Computed values

PBEsol gives monoclinic Ta₂Nb₄C₃ (C2/m, #12) (C2/m configuration, 44% heteroatomic pairs) a mean atomic volume of 13.7 Å^3/atom. revPBE gives GeZnO2 (P3m1) a mean atomic volume of 15.4 Å^3/atom. MACE-MPA-0 (machine-learned potential) predicts that MgZr2TiBi2 (Immm) (+1% biaxial strain in the (001) plane) (remark: doubtful: it relaxed to a cell whose proportions differ from the given one's by over 8%) has a mean atomic volume of 22.9 Å^3/atom. r²SCAN predicts that tetragonal MgMnSe₂ (P4̄m2, #115) (at a pressure of 1 GPa) has a mean atomic volume of 25.2 Å^3/atom. PBE predicts that orthorhombic KAuO₂ (Cmcm, #63) (uniaxially strained by -1% along [001]) has a mean atomic volume of 20.5 Å^3/atom. In experiments on unstrained KAuO2 (Pmmm), the volume is 15.75 Å³/atom (diffraction). r²SCAN predicts that KCo2In9 (P6/mmm) (at 2 GPa) has a mean atomic volume of 22.7 Å^3/atom. Experiment gives KCo2In9 (P6/mmm) at ambient pressure a volume of 23.63 Å³/atom (293 K, diffraction). PET-OMat-S (machine-learned potential) gives Al4NPSb2 (R3m) (at 0.5 GPa) a mean atomic volume of 22.1 Å^3/atom. PBEsol gives tetragonal Hf₃TiO₈ (P4̄m2, #115) a mean atomic volume of 10.6 Å^3/atom. PBE gives Sb (Pm-3m) a mean atomic volume of 30.2 Å^3/atom. When Sb (Pm-3m) is measured, the volume is 31.55 Å³/atom (diffraction). PBE predicts that orthorhombic FeNiH₄ (Cmmm, #65) has a mean atomic volume of 6.6 Å^3/atom. PBE predicts that defect chalcopyrite ZnGa2Se4 (I-4) has a mean atomic volume of 25.1 Å^3/atom. rev-vdW-DF2 gives trigonal Hf₂Si₄C₃Ge₃ (P3m1, #156) a mean atomic volume of 16.1 Å^3/atom. MACE-MPA-0 (machine-learned potential) gives monoclinic IrCoSi₂ (P2₁, #4) a mean atomic volume of 12.1 Å^3/atom. LDA gives trigonal Ga₃AsSb₂ (P3m1, #156) (+3% biaxial strain parallel to (0001)) a mean atomic volume of 27.0 Å^3/atom. PW91 gives cubic Al₄SbAs₃ (P4̄3m, #215) a mean atomic volume of 25.0 Å^3/atom. MACE-MPA-0 (machine-learned potential) predicts that monoclinic Ga₂AlN₃ (Cm, #8) (+4.5% biaxial strain parallel to (100)) has a mean atomic volume of 12.0 Å^3/atom.